Computed values

With G0W0 with spin-orbit coupling, we obtain for SrZnSe₂O₆ in P2₁/c, #14 a calculated E_gap of 7.17 eV.

Calculations on Co2AlO4 in Imma with r²SCAN yield a cell volume per atom of 9.4 Å3/atom.

With r²SCAN, we obtain for Sc₅N₄ in C2/m, #12 an incompressibility of 170 GPa.

Calculations on the (121) surface of Sr3Ge2O7 in P21/m with r2SCAN+rVV10 (remark: perhaps lowered by a distortion) yield a surface formation energy of 0.68 J m⁻².

With B3LYP, we obtain for In8CrSi7O28 in Cm a cell volume per atom of 12.4 Å3/atom.

Calculations on the (112) surface of AgHgF4 in I4/mcm with r²SCAN yield a surface formation energy of 0.44 J m⁻².

With HSE, we obtain for Na2ZnCl2F2 in I4/mmm a calculated min. direct gap of 6.12 eV.

Calculations on TlSO₃F in Pnma, #62 with HSE yield a net magnetic moment μ of 0.00 μ_B/atom.

Calculations on SiAsS in P-1, #2 with r2SCAN+rVV10 yield a net magnetic moment μ of 0.00 μ_B/atom.

Calculations on Ba2TeBr2 in Pnma with r²SCAN yield a cell volume per atom of 39.7 Å3/atom.

Calculations on the Tl₄KSe₂I(001) surface in I4/mcm, #140 with r2SCAN+rVV10 yield an electron affinity (semilocal DFT) of 3.84 eV and an ionization energy (IE) calculated with a semilocal XC functional of 4.41 eV.

With HSE, we obtain for Nb₇Ta₄AsO₂₈F₄ in Cmm2, #35 a cell volume per atom of 11.9 Å3/atom.

Calculations on In₂CuLiSe₄ in I-4, #82 with r2SCAN+rVV10 yield an incompressibility of 49 GPa.

With GGA-PBEsol, we obtain for LuPt2Si in Pnma a shear modulus of elasticity of 71 GPa and a modulus of elasticity of 188 GPa.

As measured, Ba2NiWO6 (Fm-3m) has a volume of 13.11 Å³/atom (diffraction). With r²SCAN, we obtain for double perovskite barium nickel tungstate a cell volume per atom of 13.1 Å3/atom.

With r²SCAN, we obtain for the (111) surface of V5C2 in C2/m a surface formation energy of 3.01 J m⁻².